Simulation summary

Q: What does BLYP give for Pb substituting for Al in Y2InAlN4 in Pm (1 in 4)?
A: The total magnetic moment per cell is 0.926 Bohr magnetons and the maximum site-projected spin moment is 0.226 Bohr magnetons.

Task: estimate the DFT-PBEsol result for AuPd2Sr4 in #166.
Answer: formation energy per atom -0.49 eV/atom

Task: estimate the r2SCAN+D3(BJ)-ATM result for a neutral Ag-on-Al antisite in BaAg2AlSe4 in I222 (32-atom cell).
Answer: DOS within ~0.4 eV of EF 0.398 states/eV per atom

Q: What does r2SCAN-L give for L12 Pb3U (remark: not the ground state)?
A: The DOS within ~0.4 eV of EF is 0.888 states/eV per atom, the spin polarization around the Fermi energy is 29.92 % and the maximum site-projected spin moment is 2.590 Bohr magnetons.
Experimentally, Pb3U (Pm-3m) has an ordered moment of 1.7 μB (for U, roughly).

Task: estimate the DFT-PBEsol result for a neutral S vacancy defect (2-fold site) in bismuth sulfide in #2 (30-site supercell, μ_Bi at the Bi-rich limit).
Answer: E_form 0.84 eV

Task: estimate the ωB97X result for a neutral S vacancy defect (site 5 of 5) in Zn5CdS5Se in #8 (36-atom simulation cell).
Answer: calculated widest band gap in the vicinity of the Fermi level 6.975 eV and calculated electronic gap between occupied and empty levels 6.975 eV

Q: What does DFT-r2SCAN give for Al on the Ge site in Sc2GeSe4 in #141 (site fraction 1/4)?
A: The substitution energy is -1.29 eV.

Q: What does DFT-r2SCAN give for a ZnRhY(10-10) slab in #189 (6.1-Å-thick slab)?
A: The vacuum work function is 3.31 eV.

Q: What does DFT-PBEsol give for a neutral S vacancy defect (5-fold site) in Ge6S3SeTe2 in #1 (24-atom simulation cell)?
A: The average displacement of first-nearest-neighbor atoms away from the defect site is -0.371 Å and the greatest distance moved by any host atom is 1.910 Å.

Task: estimate the DFT-PBEsol result for a NiCaSi3(100) slab in #107 (6.1-Å-thick slab).
Answer: DOS within ~0.2 eV of EF 0.516 states/eV per atom

Task: estimate the DFT-r2SCAN result for the (010) surface of Ti2VSi3 in Amm2 (7.5 Å film).
Answer: vacuum work function 4.48 eV

Task: estimate the DFT-HSE06 result for TaLa2LiO6 in #148.
Answer: calculated band-gap energy 5.67 eV

Task: estimate the BEEF-vdW result for Zr2Pd2Cu2GaAl in P-4m2.
Answer: DOS within ~0.4 eV of EF 0.444 states/eV per atom

Task: estimate the DFT-PBEsol result for the (11-20) surface of BaSrRhGe in R3m (4.3 Å film) (remark: doubtful).
Answer: DOS within ~0.2 eV of EF 0.927 states/eV per atom

Task: estimate the DFT-PBEsol result for a neutral Te vacancy (next to 2 Hf and 1 Ti) in a sheet of Hf2ZrTiTe8 (36-atom cell).
Answer: DOS within ~0.4 eV of EF 0.393 states/eV per atom

Task: estimate the DFT-r2SCAN result for neutral Pd on the Sb site (4-fold site) in Pd4MgBa2Sb3 in #115 (relative to the pure elements, supercell of 30 atoms).
Answer: E_form 2.11 eV